Simulation summary

Q: What does r²SCAN give for monoclinic Hf2 N7 Ti5 (space group No. 12) (C2/m order with 52% unlike pairs)?
A: The D(E) averaged from about 0.4 eV below to about 0.4 eV above EF is 0.411 states/eV per atom.

Task: estimate the PBE result for monoclinic B1 C5 Hf3 Ta3 (space group No. 8) (-0.8% biaxial strain in the (001) plane).
Answer: D(E) averaged from about 0.4 eV below to about 0.4 eV above EF 0.263 states/eV per atom

In the lab, CoPt (P4/mmm) shows an ordered moment of 1.7 μB (for Co, on a powder).
Task: estimate the r²SCAN result for fct CoPt (spins alternating (001) planes).
Answer: D(E) averaged from about 0.4 eV below to about 0.4 eV above EF 0.842 states/eV per atom and maximum atom-resolved spin moment 2.175 μ_B

Q: What does PBE give for HfWTi2O8 (space group Cm)?
A: The D(E) averaged from about 0.4 eV below to about 0.4 eV above EF is 0.340 states/eV per atom.

Task: estimate the LAK result for rhombohedral Bi1 Pt1 Sb1 (space group No. 146) (-1% biaxial strain in the (0001) plane).
Answer: D(E) averaged from about 0.4 eV below to about 0.4 eV above EF 0.207 states/eV per atom

Q: What does PBEsol give for monoclinic Ag2 Al1 Cu1 (space group No. 10)?
A: The D(E) averaged from about 0.4 eV below to about 0.4 eV above EF is 0.252 states/eV per atom.

Q: What does GFN1-xTB (tight binding) give for TaWMo2S8 (space group P3m1) (remark: doubtful: it relaxed to a cell whose proportions differ from the given one's by over 8%)?
A: The D(E) averaged from about 0.4 eV below to about 0.4 eV above EF is 0.223 states/eV per atom, the Hill-averaged shear modulus GH is 26.25 GPa, the Young's modulus E in the Hill approximation is 68.41 GPa, the c11 is 162.7 GPa, the c12 is 44.15 GPa and the c13 is 13.06 GPa.

Task: estimate the AM05 result for monoclinic Fe1 O2 Se2 Ta1 (space group No. 10) (+0.75% uniaxial strain along [001]).
Answer: D(E) averaged from about 0.4 eV below to about 0.4 eV above EF 0.521 states/eV per atom and maximum atom-resolved spin moment 3.128 μ_B

Q: What does rVV10 give for monoclinic Mn1 Sb2 Se4 (space group No. 12) (no spin)?
A: The D(E) averaged from about 0.4 eV below to about 0.4 eV above EF is 1.049 states/eV per atom and the ΔE vs. FM start is 1287 meV per Mn atom.

Task: estimate the r²SCAN result for monoclinic As6 Sb1 Sn5 (space group No. 8).
Answer: D(E) averaged from about 0.4 eV below to about 0.4 eV above EF 0.359 states/eV per atom

Task: estimate the PBE result for monoclinic Mo3 N4 Nb1 (space group No. 12) (-1% biaxial strain in the (010) plane).
Answer: D(E) averaged from about 0.4 eV below to about 0.4 eV above EF 0.445 states/eV per atom, E_strained − E_unstrained 4.387 meV per atom and mean in-plane stress (negative in compression) -6.914 GPa

In the lab, Co (P63/mmc) shows a plasma energy of 3.97 eV (Drude fit by eye to infrared optical constants) and a product of resistivity and mean free path of 12.2 10⁻¹⁶ Ω m² (film, by Fuchs' model, Fuchs-Sondheimer fit of resistivity against thickness).
Q: What does PBE give for fcc cobalt (no spin)?
A: The D(E) averaged from about 0.4 eV below to about 0.4 eV above EF is 2.297 states/eV per atom, the direction-averaged ωp is 7.903 eV, the product of resistivity and electron mean free path, averaged over directions is 2.795 10⁻¹⁶ Ω m² and the energy relative to the ferromagnetically initialized state is 177.8 meV per Co atom.

Task: estimate the r²SCAN result for tetragonal Cr3 N1 Na1 (space group No. 115).
Answer: D(E) averaged from about 0.4 eV below to about 0.4 eV above EF 0.407 states/eV per atom and maximum atom-resolved spin moment 2.969 μ_B

Q: What does PBEsol give for tetragonal Ba2 Ca2 Hg1 O8 Zn3 (space group No. 123) (+1.6% uniaxial strain along [100])?
A: The D(E) averaged from about 0.4 eV below to about 0.4 eV above EF is 0.130 states/eV per atom, the E_strained − E_unstrained is 1.004 meV per atom and the axial stress under uniaxial loading (tensile positive) is 1.453 GPa.

Q: What does revPBE give for NbTaV2O8 (space group Pm) (+0.5% biaxial strain in the (001) plane)?
A: The D(E) averaged from about 0.4 eV below to about 0.4 eV above EF is 0.379 states/eV per atom, the spin polarization around the Fermi energy is 78.29 % and the maximum atom-resolved spin moment is 1.796 μ_B.

Task: estimate the r2SCAN+D3(BJ) result for orthorhombic Mo1 Nb2 Se8 W1 (space group No. 25) (-1.5% uniaxial strain along [001]) (remark: doubtful: the average over energy may be far from the value at the Fermi level itself, and can even change the other way).
Answer: D(E) averaged from about 0.4 eV below to about 0.4 eV above EF 0.433 states/eV per atom

Q: What does PBEsol give for hexagonal C1 Mo1 S1 Zr1 (space group No. 187) (+1% biaxial strain in the (0001) plane)?
A: The D(E) averaged from about 0.4 eV below to about 0.4 eV above EF is 0.522 states/eV per atom, the E_strained − E_unstrained is 2.488 meV per atom and the mean in-plane stress (negative in compression) is 3.229 GPa.

Task: estimate the PBE result for orthorhombic Ni3 Pt1 Si4 (space group No. 36) (+1.6% uniaxial strain along [010], other dimensions held).
Answer: D(E) averaged from about 0.4 eV below to about 0.4 eV above EF 0.316 states/eV per atom, E_strained − E_unstrained 2.504 meV per atom and axial stress under uniaxial loading (tensile positive) 3.873 GPa

Experimentally, CrN (B1-NaCl, Fm-3m) has a Young's modulus of 400 GPa. Experimentally, CrN (Fm-3m) has a Poisson's ratio of 0.22 (film). Experimentally, CrN (orthorhombic antiferromagnetic, Pnma) has an ordered moment of 2.36 μB (for Cr, neutron diffraction).
Q: What does r²SCAN give for CrN (space group I4/mmm)?
A: The D(E) averaged from about 0.4 eV below to about 0.4 eV above EF is 0.121 states/eV per atom, the Hill-averaged shear modulus GH is 192.7 GPa, the Young's modulus E in the Hill approximation is 467.1 GPa, the maximum atom-resolved spin moment is 2.307 μ_B, the Poisson's ratio νH in the Hill approximation is 0.212 and the longitudinal sound speed in the polycrystalline material is 9.278 km s⁻¹.

Experimentally, TiFe2 (P63/mmc) has an ordered moment of 1.4 μB (for Fe, the largest, on the 6h site, at 4 K).
Q: What does LDA give for C14 Laves phase TiFe2 (space group P63/mmc) (-0.8% biaxial strain in the (0001) plane)?
A: The D(E) averaged from about 0.4 eV below to about 0.4 eV above EF is 1.284 states/eV per atom, the spin polarization around the Fermi energy is -5.05 %, the maximum atom-resolved spin moment is 0.593 μ_B, the E_strained − E_unstrained is 2.122 meV per atom and the mean in-plane stress (negative in compression) is -3.504 GPa.

Task: estimate the PBE+D3(BJ) result for NbSeS (space group P-6m2) (remark: doubtful).
Answer: D(E) averaged from about 0.4 eV below to about 0.4 eV above EF 0.692 states/eV per atom

Task: estimate the LDA result for monoclinic Ge2 Si2 Ti1 Zr1 (space group No. 3).
Answer: D(E) averaged from about 0.4 eV below to about 0.4 eV above EF 0.375 states/eV per atom

Task: estimate the PBEsol result for PtPdGeSi (space group Pm).
Answer: D(E) averaged from about 0.4 eV below to about 0.4 eV above EF 0.263 states/eV per atom

As measured, unstrained KFeF3 (perovskite, Pm-3m) has an ordered moment of 4.4 μB (for Fe, neutron diffraction).
Q: What does PBEsol give for KFeF3 (space group P4/mmm) (+4.5% shear strain between [001] and [110])?
A: The D(E) averaged from about 0.4 eV below to about 0.4 eV above EF is 0.662 states/eV per atom, the maximum atom-resolved spin moment is 3.516 μ_B, the E_strained − E_unstrained is 1.467 meV per atom and the shearing stress (τ) is 1.000 GPa.